{"formula": "NiClBr", "sg": "R3m", "case": "two-dimensional crystal, 1 layer thick", "xc": "HSE06", "remark": "doubtful", "VBM depth below vacuum [eV]": 7.19}
{"formula": "(112̄0) Ga₂AsSb surface", "sg": "P3m1", "case": "6.3 Å thin film", "xc": "r²SCAN", "VBM depth below vacuum [eV]": 5.25}
{"formula": "(100) ceric oxide surface", "sg": "I4₁/amd", "case": "6.4 Å thin film", "xc": "LDA", "VBM depth below vacuum [eV]": 5.34, "experimental value": "CeO2 (Fm-3m): ionisation energy 7.6 eV (film, (100) face, photoelectron spectroscopy)"}
{"formula": "(101̄0) WZ indium monophosphide surface", "case": "10.9 Å thin film", "xc": "PBE+D3(BJ)", "VBM depth below vacuum [eV]": 5.11, "experimental value": "InP (F-43m): ionisation energy 5.7 eV (photoemission threshold)"}
{"formula": "wurtzite MgTe", "sg": "P63mc", "case": "(10-10) surface, 8.0 Å film", "xc": "r²SCAN", "VBM depth below vacuum [eV]": 6.12}
{"formula": "(111) cubic cadmium difluoride surface", "case": "19.0 Å thin film", "xc": "HSE06@PBE", "VBM depth below vacuum [eV]": 9.97, "experimental value": "CdF2 (Fm-3m): ionisation energy 11.7 eV (photoemission threshold, UPS)"}
{"formula": "(100) CaLaAlO₄ surface", "sg": "I4mm", "case": "3.7 Å thin film", "xc": "PBEsol", "VBM depth below vacuum [eV]": 4.67}
{"formula": "CuPt-ordered InGaSb2", "sg": "R3m", "case": "(11-20) surface, 4.5 Å film", "xc": "LDA", "VBM depth below vacuum [eV]": 4.97}
{"formula": "(112̄0) GaAlNP surface", "sg": "P3m1", "case": "7.0 Å thin film", "xc": "optB86b-vdW", "VBM depth below vacuum [eV]": 5.40}
{"formula": "zircon-type ScPO4", "sg": "I41/amd", "case": "(110) surface, 4.7 Å film", "xc": "RPBE", "VBM depth below vacuum [eV]": 7.62}
{"formula": "(101) beta-copper tetraiodomercurate surface", "case": "16.7 Å thin film", "xc": "PBE", "VBM depth below vacuum [eV]": 5.26}
{"formula": "(112̄0) Pb₄SnSe₅ surface", "sg": "R3̄m", "case": "4.3 Å thin film", "xc": "PBE", "VBM depth below vacuum [eV]": 4.68}